Q: What does r²SCAN+rVV10 give for the manganese nickel aluminum sulfide Mn2Ni3AlS8 (space group R-3m, #166)?
A: The atomic volume is 16.8 Å3/atom.

Task: estimate the PET-OMat-S (machine-learned potential) result for CoRu2Au intermetallic (space group P4/mmm, #123).
Answer: atomic volume 14.0 Å3/atom

Q: What does HSE12s give for delta-Ni5Ga3?
A: The atomic volume is 11.5 Å3/atom.
When it is measured, the volume is 11.92 Å³/atom (diffraction).

Q: What does r²SCAN+D4 give for TeAs2 (space group P-3m1, #164) (at 0.5 GPa)?
A: The atomic volume is 24.6 Å3/atom.